Simulation summary

PBEsol gives orthorhombic Ge2NbTi (Amm2, no. 38) (+0.75% biaxial strain in the (100) plane) a lattice constant a of 8.355 Å, a lattice constant b of 3.083 Å, a lattice constant c of 5.070 Å, a density of 7.274 g/cm³, a mean distance to the nearest neighbour of 2.704 Å and a shortest distance from Ti to its first shell of neighbours of 2.693 Å.
PBEsol gives trigonal GaN2Y (P-3m1, no. 164) (remark: without LO-TO splitting) a highest zone-center phonon of 618 cm-1.
MACE-MPA-0 (machine-learned potential) predicts that monoclinic Ge2Ni7PtSi6 (Pm, no. 6) (-1.2% biaxial strain in the (010) plane) has a volume of 12.8 Å³/atom.
WC predicts that Pd has a volume of 14.7 Å³/atom. As measured, it has a volume of 14.75 Å³/atom (diffraction).